r2SCAN run on Cr4GeSiC2 in P-6m2 finished: B0 = 138 GPa
r2SCAN run on Fe3Ga4 in C2/m finished: B0 = 125 GPa
r2SCAN run on Ca3Cu2Zn2Si4 in Immm finished: B0 = 74 GPa
r2SCAN run on La3Rh2Ir7 in R-3m, No. 166 finished: B0 = 196 GPa
r2SCAN run on Hf2NiCu3Ga2 in P3m1, No. 156 finished: B0 = 154 GPa
r²SCAN+U run on Sr2InWO6 in P21/c, No. 14 finished: B0 = 158 GPa
r2SCAN run on WN in Pm-3m finished: B0 = 374 GPa; vs measured: WN (P-6m2): bulk modulus 383 GPa
r²SCAN+rVV10 run on Sn4SbSe7 in Cm, No. 8 finished: B0 = 34 GPa